compound	symmetry	case	theory	remark	calculated VBM–CBM gap [eV]	measured
GeSiO4	P-6m2	on the lattice of HfSiO4	DFT (PBEsol)	doubtful	1.36	-
SnPt2Te6	P-3m1	-	LAK	-	0.00	-
Ga2In3N5	Cm, no. 8	under uniaxial strain of +1.5% in the [010] direction	DFT-LDA	-	0.23	-
SnGeTe2	Cm, no. 8	-0.5% (100) biaxial strain	HSE06@PBE	doubtful: the step to a band edge, which was taken from another method's bands, may not hold here	0.37	-
Pd2TiZrSi4	Pm, no. 6	-2% (100) biaxial strain	SCAN	-	0.00	-
MnTe2	P63/mmc	-	DFT-LDA	-	0.00	-
GaBiO3	C2/m, no. 12	-	SCAN	-	1.89	-
TiPbI6	R3, no. 146	-	PBE+D3(BJ)	-	0.84	-
NbLaO4	P-4m2, no. 115	P = 12 GPa	DFT (PBE)	-	1.41	NbLaO4 (monoclinic fergusonite, C2/c) at ambient pressure: band gap = 4.35 eV (powder, UV-vis diffuse reflectance)
In3Ga5N8	Pm	+1% biaxial strain in the (001) plane	DFT-LDA	-	0.81	-
Pt2Co3W5	P4/mmm, no. 123	-	DFT (PBE)	-	0.00	-
PtGa	P213	-	DFT (r2SCAN)	-	0.00	band gap = 0 eV (B20, a metal, no gap)
Sn4InPdY2	P4/mmm, no. 123	-	DFT (PBEsol)	-	0.00	-
TiHfPb2O6	Amm2, no. 38	-	DFT (PBEsol)	-	2.24	-
SnO2	-	freestanding sheet	hybrid DFT (HSE06)	-	4.41	-
MoWS3Se	Cm, no. 8	-1.5% (100) biaxial strain	HSE06@PBE	-	1.29	-